ordered Sn<sub>0.5</sub>Ge<sub>0.5</sub>O<sub>2</sub> (P-42<sub>1</sub>m); LDA; electron effective mass m* 0.17 m0
FeCoP (iron cobalt phosphide) (Amm2); MACE-MPA-0 (machine-learned potential); E<sub>f</sub> -0.51 eV atom⁻¹
ordered VS<sub>0.5</sub>Se<sub>1.5</sub> (P-3m1); PBE+D3(BJ) (remark: without LO-TO splitting); ω<sub>max</sub>(Γ) 392 cm⁻¹
manganese(II) selenide (MnSe) (P6<sub>3</sub>/mmc), +1.2% biaxial strain parallel to (11-20); MACE-MPA-0 (machine-learned potential) (remark: not the ground state); average volume per atom 20.4 A^3/atom; vs expt.: unstrained MnSe (P63mc): volume 24.70 Å³/atom (diffraction)
B2 ScRu, -1.5% uniaxial deformation along [110]; SevenNet-l3i5 (machine-learned potential); softest optical mode frequency at q = 0 (negative if unstable) 164.4 cm⁻¹
L12 Pd<sub>3</sub>Au (Pm-3m), -1% biaxial strain parallel to (110); PBEsol; average volume per atom 15.0 A^3/atom
CuZn<sub>2</sub>O<sub>3</sub> (copper zinc oxide) (Cm); RPBE (remark: doubtful); E<sub>f</sub> -0.97 eV atom⁻¹
GeSb<sub>2</sub>Se<sub>2</sub>Te<sub>2</sub> (I-4m2); PET-OMAD-S (machine-learned potential); average volume per atom 27.3 A^3/atom
TiMo<sub>3</sub>N<sub>2</sub> (titanium molybdenum nitride) (Imm2); AM05; average volume per atom 11.7 A^3/atom
MnTi<sub>2</sub>SnO<sub>6</sub> (manganese titanium tin oxide) (R3), +1.5% biaxial strain parallel to (0001); PBEsol; average volume per atom 11.7 A^3/atom
MnZn<sub>2</sub>S<sub>3</sub> (manganese zinc sulfide) (I-4m2); PBE; computed bandgap energy 2.04 eV
ZrTi<sub>4</sub>Nb<sub>3</sub>N<sub>8</sub> (zirconium titanium niobium nitride) (R3m), P = 5 GPa; r²SCAN; computed bandgap energy 0.00 eV
Ca2SrIrO6 (Fm-3m); MACE-MPA-0 (machine-learned potential); average volume per atom 15.2 A^3/atom
CaFeO2 (P4/mmm), on the lattice of CaCuO2; PBEsol; incompressibility 118 GPa
rock-salt silver(I) chloride, +1.6% uniaxial deformation along [001]; MACE-MPA-0 (machine-learned potential); strain-induced change in total energy 0.164 meV/atom; uniaxial stress (tension positive) 0.143 GPa
anti-K2NiF4-type Ca<sub>4</sub>P<sub>2</sub>O, +1.5% biaxial strain parallel to (110); LDA; average volume per atom 20.9 A^3/atom